Simulation summary

## Al-La-Pt-Ga compound Al2LaPtGa (space group #107)
PET-MAD-S 1.6 (machine-learned potential) results
compression modulus: 79 GPa

## cesium rubidium strontium arsenide (CsRbSr2As2) (space group #99)
LC-ωPBE results
calculated direct gap Eg,dir: 6.180 eV

## SiS2 (space group #154)
HSE06 results
average volume per atom: 21.8 Å³ per atom
lab value: SiS2 (I-42d): volume 21.34 Å³/atom (diffraction)

## Lu-In-Ga compound LuInGa (space group #187)
r2SCAN results
enthalpy of formation: -0.47 eV/atom

## WRh (space group Pmma)
r2SCAN results
enthalpy of formation: -0.14 eV/atom

## lanthanum cobalt nickel oxide (La2CoNiO6) (space group #148), +3.6% shear strain between [11-20] and [1-100]
MACE-MPA-0 (machine-learned potential) results
E(ε) − E(0): 2.494 meV per atom
stress in shear: 1.839 GPa

## Cu-In-Pd compound CuInPd (space group #11)
HSE06 results
remark: doubtful: it includes the strain energy of another functional's geometry
enthalpy of formation: -0.44 eV/atom

## Ca-Y-Ir compound CaYIr4 (space group #216)
WC results
enthalpy of formation: -0.63 eV/atom

## AlInSTe (space group #6)
PBEsol results
density: 4.913 g/cc
average distance from each atom to its closest neighbor: 2.546 Å
cell parameter a: 4.682 Å
unit-cell parameter b: 4.040 Å
lattice parameter c: 10.77 Å
conventional unit cell angle β: 90.83 °

## strontium zinc fluoride (SrZn2F6) (space group #12)
MS-PBEl results
calculated VBM–CBM gap: 4.96 eV

## Cs2B2ZrO6 (space group R-3m)
MACE-MPA-0 (machine-learned potential) results
remark: without LO-TO splitting
highest phonon wavenumber at q = 0 (without LO–TO splitting): 1128 cm-1

## GaSbO4 (space group P2/c)
r2SCAN+D3(BJ) results
average ε∞: 4.179
zero-frequency electronic refractive index (directional average): 2.044

## CuPt2Zn (space group I-4m2)
PBEsol results
calculated VBM–CBM gap: 0.00 eV

## strontium tungsten fluoride (SrWF6) (space group #149)
PBEsol results
average volume per atom: 17.1 Å³ per atom

## cesium sodium phosphide (CsNa2P) (space group #166), on the lattice of CsNa2As
PBEsol results
calculated VBM–CBM gap: 0.24 eV

## Zn2Si2PAs3 (space group #5), +3% biaxial strain in the (001) plane
r2SCAN+D4 results
calculated direct gap Eg,dir: 1.415 eV